{"compound": "In4Al2As5Sb", "space_group": "Cm", "method": "HSE06", "computed widest DOS gap near the Fermi level E_F [eV]": 1.009, "computed gap between the highest occupied and lowest unoccupied levels [eV]": 1.009}
{"compound": "ordered Li0.8Na0.2F", "space_group": "I4/mmm", "method": "HSE06@PBE", "computed widest DOS gap near the Fermi level E_F [eV]": 10.17, "computed gap between the highest occupied and lowest unoccupied levels [eV]": 10.17}
{"compound": "HfSn2GeO8", "space_group": "Immm", "system": "neutral vacant oxygen site (Va_{O}) (next to 1 Hf and 2 Sn), supercell size: 24 atoms", "method": "PBEsol", "computed widest DOS gap near the Fermi level E_F [eV]": 0.312, "computed gap between the highest occupied and lowest unoccupied levels [eV]": 0.312}
{"compound": "NaH6TeO6F", "space_group": "R3", "method": "PBE", "computed widest DOS gap near the Fermi level E_F [eV]": 3.732, "computed gap between the highest occupied and lowest unoccupied levels [eV]": 3.732}
{"compound": "4H-ZnS", "space_group": "P63mc", "experiment": "band gap 3.85 eV (4H)", "method": "LAK", "computed widest DOS gap near the Fermi level E_F [eV]": 3.089, "computed gap between the highest occupied and lowest unoccupied levels [eV]": 3.089}
{"compound": "nevskite (bismuth monoselenide)", "system": "substitutional tellurium on the selenium site (Te_{Se}) (site 1 of 3), 1 out of 18", "method": "B3LYP", "computed widest DOS gap near the Fermi level E_F [eV]": 0.500, "computed gap between the highest occupied and lowest unoccupied levels [eV]": 0.500}
{"compound": "Al4P2AsSb", "space_group": "R3m", "system": "Te substituting for Sb, 1 in 4", "method": "PBE", "computed widest DOS gap near the Fermi level E_F [eV]": 0.658, "computed gap between the highest occupied and lowest unoccupied levels [eV]": 0.000}
{"compound": "CuPt-ordered GaP0.5As0.5", "system": "neutral phosphorus-on-arsenic antisite (P_{As}), supercell size: 28 atoms", "experiment": "undoped GaP0.5As0.5 (alloy, F-43m): band gap 2.05 eV", "method": "PBE0@PBE", "computed widest DOS gap near the Fermi level E_F [eV]": 2.197, "computed gap between the highest occupied and lowest unoccupied levels [eV]": 2.197}
{"compound": "ordered Mg0.5Zn0.5HfO3", "space_group": "R3", "method": "MS2", "computed widest DOS gap near the Fermi level E_F [eV]": 4.237, "computed gap between the highest occupied and lowest unoccupied levels [eV]": 4.237}
{"compound": "SnGeSiN4", "space_group": "Pm", "method": "PBEsol", "computed widest DOS gap near the Fermi level E_F [eV]": 1.466, "computed gap between the highest occupied and lowest unoccupied levels [eV]": 1.466}
{"compound": "2H-WSe2", "space_group": "P63/mmc", "system": "Bi substituting for Se, 1 in 16", "experiment": "undoped WSe2 (2H, P63/mmc): band gap 1.2 eV", "method": "PBE", "computed widest DOS gap near the Fermi level E_F [eV]": 0.704, "computed gap between the highest occupied and lowest unoccupied levels [eV]": 0.000}
{"compound": "Ge5Si7", "space_group": "Cm", "system": "substitutional aluminum on the silicon site (Al_{Si}) (site 2 of 7), 4.76% Al doping", "method": "GFN1-xTB (tight binding)", "computed widest DOS gap near the Fermi level E_F [eV]": 0.288, "computed gap between the highest occupied and lowest unoccupied levels [eV]": 0.000}